Simulation summary

compound; symmetry; system; functional; result; observed
Nb4HfBa2O9; No. 123; double counting: following, bands: r2scan, kelvin: 600; r²SCAN+DMFT at 600 K, paramagnetic; "paramagnet's gap by DMFT 0.0 eV; mass enhancement by DMFT 1.15; electronic heat capacity coefficient γ by DMFT, per formula unit 8.9 mJ/(mol K²); paramagnet's largest lasting local moment along one axis by DMFT 0.13 μB; largest instantaneous local moment along one axis by DMFT 1.53 μB"; -
GaRhFe6N2; No. 166; double counting: fixed, bands: pbesol, kelvin: 600; PBEsol+DMFT at 600 K with a fixed double counting, paramagnetic; "paramagnet's gap by DMFT 0.0 eV; mass enhancement by DMFT 3.46; electronic heat capacity coefficient γ by DMFT, per formula unit 123.8 mJ/(mol K²); paramagnet's largest lasting local moment along one axis by DMFT 1.59 μB; largest instantaneous local moment along one axis by DMFT 2.29 μB"; -
MnTaN; P4/nmm; double counting: following, bands: r2scan, kelvin: 600; r²SCAN+DMFT at 600 K, paramagnetic; "paramagnet's gap by DMFT 0.0 eV; lasting local moment by DMFT 0.89 μB; instantaneous local moment by DMFT 2.01 μB"; -
SnCo8Fe7; No. 139; -; r²SCAN+DMFT at 600 K with a fixed double counting, paramagnetic; "paramagnet's gap by DMFT 0.0 eV; largest instantaneous local moment along one axis by DMFT 2.71 μB; paramagnet's largest lasting local moment along one axis by DMFT 2.50 μB"; -
Fe2NiSe3; No. 2; -; PBEsol+DMFT at 600 K with a fixed double counting, paramagnetic; "paramagnet's gap by DMFT 0.0 eV; instantaneous local moment by DMFT 2.63 μB; lasting local moment by DMFT 2.20 μB"; -
Fe5Si3; P4/mmm; double counting: fixed, bands: pbesol, kelvin: 600; PBEsol+DMFT at 600 K with a fixed double counting, paramagnetic; "paramagnet's gap by DMFT 0.0 eV; mass enhancement by DMFT 2.51; electronic heat capacity coefficient γ by DMFT, per formula unit 121.5 mJ/(mol K²); paramagnet's largest lasting local moment along one axis by DMFT 1.07 μB; largest instantaneous local moment along one axis by DMFT 1.96 μB"; Fe5Si3 (P63/mcm): band gap 0 eV (metallic, no gap)
Al8Mn4Y; No. 139; double counting: fixed, kelvin: 600; r²SCAN+DMFT at 600 K with a fixed double counting, paramagnetic; "paramagnet's gap by DMFT 0.0 eV; largest instantaneous local moment along one axis by DMFT 2.21 μB"; -
Pd7CoAs2; No. 139; double counting: fixed, bands: r2scan, kelvin: 600; r²SCAN+DMFT at 600 K with a fixed double counting, paramagnetic; "paramagnet's gap by DMFT 0.0 eV; paramagnet's largest lasting local moment along one axis by DMFT 1.88 μB; largest instantaneous local moment along one axis by DMFT 1.97 μB"; -
Nb3TiBa4O12; No. 229; double counting: following, bands: r2scan, kelvin: 600; r²SCAN+DMFT at 600 K, paramagnetic; "paramagnet's gap by DMFT 0.0 eV; mass enhancement by DMFT 1.29; electronic heat capacity coefficient γ by DMFT, per formula unit 20.3 mJ/(mol K²); paramagnet's largest lasting local moment along one axis by DMFT 0.24 μB; largest instantaneous local moment along one axis by DMFT 1.46 μB"; -
Mo3VLi2N6; No. 193; double counting: following, bands: r2scan, kelvin: 300; r²SCAN+DMFT at 300 K, paramagnetic; "paramagnet's gap by DMFT 0.0 eV; paramagnet's largest lasting local moment along one axis by DMFT 0.73 μB; largest instantaneous local moment along one axis by DMFT 1.72 μB"; -
Fe5Co4Sn; R-3m; double counting: fixed, bands: pbesol, kelvin: 600; PBEsol+DMFT at 600 K with a fixed double counting, paramagnetic; "paramagnet's gap by DMFT 0.0 eV; paramagnet's largest lasting local moment along one axis by DMFT 2.48 μB; largest instantaneous local moment along one axis by DMFT 2.70 μB"; -
1T-titanium diselenide; No. 164; -; PBEsol+DMFT at 600 K with a fixed double counting, paramagnetic; "paramagnet's gap by DMFT 0.0 eV; mass enhancement by DMFT 1.12; electronic heat capacity coefficient γ by DMFT, per formula unit 1.6 mJ/(mol K²); largest instantaneous local moment along one axis by DMFT 1.47 μB; paramagnet's largest lasting local moment along one axis by DMFT 0.05 μB"; band gap 0.07 eV (1T, normal state (1x1x1), 300 K, earlier equilibrium experiments)
TiCrN2; No. 166; -; PBEsol+DMFT at 600 K with a fixed double counting, paramagnetic; "paramagnet's gap by DMFT 0.0 eV; largest instantaneous local moment along one axis by DMFT 2.55 μB; paramagnet's largest lasting local moment along one axis by DMFT 2.04 μB"; -
MgFe3Cu2Al4; P4/mmm; double counting: fixed, bands: pbesol, kelvin: 600; PBEsol+DMFT at 600 K with a fixed double counting, paramagnetic; "paramagnet's gap by DMFT 0.0 eV; mass enhancement by DMFT 1.74; electronic heat capacity coefficient γ by DMFT, per formula unit 38.3 mJ/(mol K²); paramagnet's largest lasting local moment along one axis by DMFT 0.82 μB; largest instantaneous local moment along one axis by DMFT 1.82 μB"; -
Mn2CN; No. 187; double counting: fixed, bands: pbesol, kelvin: 600; PBEsol+DMFT at 600 K with a fixed double counting, paramagnetic; "paramagnet's gap by DMFT 0.0 eV; mass enhancement by DMFT 1.76; electronic heat capacity coefficient γ by DMFT, per formula unit 12.4 mJ/(mol K²); paramagnet's largest lasting local moment along one axis by DMFT 0.61 μB; largest instantaneous local moment along one axis by DMFT 2.10 μB"; -
NbFe2; P63/mmc; double counting: fixed, bands: r2scan, kelvin: 600; r²SCAN+DMFT at 600 K with a fixed double counting, paramagnetic; "paramagnet's gap by DMFT 0.0 eV; paramagnet's largest lasting local moment along one axis by DMFT 0.69 μB; largest instantaneous local moment along one axis by DMFT 1.94 μB"; -
CoPd2Si; No. 62; double counting: fixed, bands: pbesol, kelvin: 600; PBEsol+DMFT at 600 K with a fixed double counting, paramagnetic; "paramagnet's gap by DMFT 0.0 eV; mass enhancement by DMFT 3.10; electronic heat capacity coefficient γ by DMFT, per formula unit 30.6 mJ/(mol K²); paramagnet's largest lasting local moment along one axis by DMFT 1.05 μB; largest instantaneous local moment along one axis by DMFT 1.62 μB"; -
MnFePd2; P4/mmm; double counting: fixed, bands: pbesol, kelvin: 600; PBEsol+DMFT at 600 K with a fixed double counting, paramagnetic; "paramagnet's gap by DMFT 0.0 eV; paramagnet's largest lasting local moment along one axis by DMFT 3.92 μB; largest instantaneous local moment along one axis by DMFT 4.02 μB"; -
Mn2AlC; P63/mmc; double counting: fixed, bands: r2scan, kelvin: 600; r²SCAN+DMFT at 600 K with a fixed double counting, paramagnetic; "paramagnet's gap by DMFT 0.0 eV; largest instantaneous local moment along one axis by DMFT 2.10 μB"; -
Y2Co3Al; R-3m; double counting: fixed, bands: r2scan, kelvin: 600; r²SCAN+DMFT at 600 K with a fixed double counting, paramagnetic; "paramagnet's gap by DMFT 0.0 eV; mass enhancement by DMFT 1.48; electronic heat capacity coefficient γ by DMFT, per formula unit 23.8 mJ/(mol K²); paramagnet's largest lasting local moment along one axis by DMFT 0.39 μB; largest instantaneous local moment along one axis by DMFT 1.46 μB"; -
L10 iron platinum; -; double counting: fixed, bands: r2scan, kelvin: 600; r²SCAN+DMFT at 600 K with a fixed double counting, paramagnetic; "paramagnet's gap by DMFT 0.0 eV; paramagnet's largest lasting local moment along one axis by DMFT 2.51 μB; largest instantaneous local moment along one axis by DMFT 2.77 μB"; -
AlFeY; No. 74; double counting: fixed, bands: r2scan, kelvin: 600; r²SCAN+DMFT at 600 K with a fixed double counting, paramagnetic; paramagnet's gap by DMFT 0.0 eV; -
Cr3GeC; No. 63; double counting: fixed, bands: r2scan, kelvin: 600; r²SCAN+DMFT at 600 K with a fixed double counting, paramagnetic; "paramagnet's gap by DMFT 0.0 eV; paramagnet's largest lasting local moment along one axis by DMFT 0.98 μB; largest instantaneous local moment along one axis by DMFT 2.21 μB"; -
Fe3Ta; No. 166; double counting: fixed, kelvin: 600; r²SCAN+DMFT at 600 K with a fixed double counting, paramagnetic; "paramagnet's gap by DMFT 0.0 eV; paramagnet's largest lasting local moment along one axis by DMFT 2.28 μB; largest instantaneous local moment along one axis by DMFT 2.61 μB"; -